- ilmenite-type ZnSnO3, at 4.5 GPa: GGA-PBEsol computed lowest direct bandgap 1.659 eV [lab value: ZnSnO3 (R-3) at ambient pressure: optical gap = 3.7 eV (at an unstated temperature, by optical absorption)]
- Sc2InGaSe6 [R3, no. 146], +2% biaxial strain in the (0001) plane: r²SCANh computed lowest direct bandgap 1.412 eV
- SiGeO4 [P2_1/c, no. 14], +1.5% biaxial strain in the (001) plane: r2SCAN meta-GGA computed lowest direct bandgap 3.670 eV
- Ge2N2O [Cmc2_1, no. 36]: mBJ computed lowest direct bandgap 4.571 eV
- LaAlH6 [R-3m, no. 166]: GW (G0W0 from PBE) computed lowest direct bandgap 4.613 eV
- InAl2N3 [Cmc2_1, no. 36]: PBE0@PBE computed lowest direct bandgap 4.136 eV
- Ti4N4SO [Cm], +4.5% shear strain between [100] and [010]: GGA-PBEsol computed lowest direct bandgap 1.959 eV
- KF [Fm-3m], +2.4% biaxial strain in the (001) plane: GW (G0W0 from LDA) computed lowest direct bandgap 9.957 eV [lab value: unstrained KF (Fm-3m): band gap = 10.8 eV]
- Sr2ZrTiO6 [I4/m], -2.25% uniaxial strain along [110], other dimensions held: rev-vdW-DF2 computed lowest direct bandgap 2.726 eV
- rock-salt BaSe [Fm-3m], +3.6% uniaxial strain along [111]: GW (G0W0 from PBE) computed lowest direct bandgap 3.282 eV [lab value: unstrained BaSe (NaCl structure, Fm-3m): smallest direct gap = 3.66 eV (2 K, at X)]
- ScBiO2Te [I4mm], -3% biaxial strain in the (110) plane: GW (G0W0 from PBE) computed lowest direct bandgap 2.362 eV
- Cd3ZnS3Se [Pm, no. 6], +1.5% uniaxial strain along [010]: DFT-LDA computed lowest direct bandgap 1.260 eV